r²SCAN+D3(BJ) gives trigonal ordered Ta₀.₅Nb₀.₅S₂ (P3m1) (4/4 superlattice) a volume of 19.1 Å³ per atom.
MACE-MPA-0 (machine-learned potential) gives trigonal Cu₅In (P3̄m1) a volume of 14.3 Å³ per atom.
r²SCAN gives tetragonal ordered Ca₃Si₀.₅Ge₀.₅O (P4/mmm) (1/1 superlattice) a volume of 20.8 Å³ per atom.
PET-OMat-S+D3(BJ) (machine-learned potential) predicts that trigonal Mg₂CaSe₃ (P3̄m1) has a volume of 21.7 Å³ per atom.
GGA-PBEsol predicts that orthorhombic ordered BaGa₃Si₀.₅Ge₀.₅ (Amm2) (1/1 superlattice) has a volume of 22.0 Å³ per atom.
GGA-PBEsol predicts that orthorhombic ordered Mo₀.₅W₀.₅Cr₂ (Pmma) (2/2 superlattice) has a volume of 12.7 Å³ per atom.
HSE gives tetragonal Co₃PtZr₂Ge₄ (P4̄m2) a volume of 14.8 Å³ per atom.
GGA-PBEsol gives cubic barium titanium sulfide (BaTiS₃) (Pm3̄m) a volume of 21.5 Å³ per atom. Measurements on BaTiS3 (P63/mmc) find a volume of 22.92 Å³/atom (diffraction).
r²SCAN predicts that tetragonal FeRhZr₄ (I422) has a volume of 19.4 Å³ per atom.
GGA-PBEsol gives Y2SnGe (Amm2) (1 + 1 superlattice) a volume of 24.3 Å³ per atom.
HSE gives orthorhombic CrMnWReTa₄ (Pmm2) (1/1 superlattice) a volume of 15.5 Å³ per atom.
HSE gives orthorhombic GaAu₂ (Pnma) a volume of 17.2 Å³ per atom. As measured, GaAu2 (Cmc21) has a volume of 16.81 Å³/atom (diffraction).
GGA-PBEsol gives monoclinic AuCdTi₂ (P2₁/m) (2/2 superlattice) a volume of 17.1 Å³ per atom.
r²SCAN predicts that Ga4P2AsSb (I-4) has a volume of 22.8 Å³ per atom.
r²SCAN gives AgAlSe2 (Pmn21) a volume of 24.8 Å³ per atom. In the lab, AgAlSe2 (I-42d) shows a volume of 23.83 Å³/atom (diffraction).
GGA-PBEsol predicts that cubic GaCoMnMo (F4̄3m) has a volume of 12.3 Å³ per atom.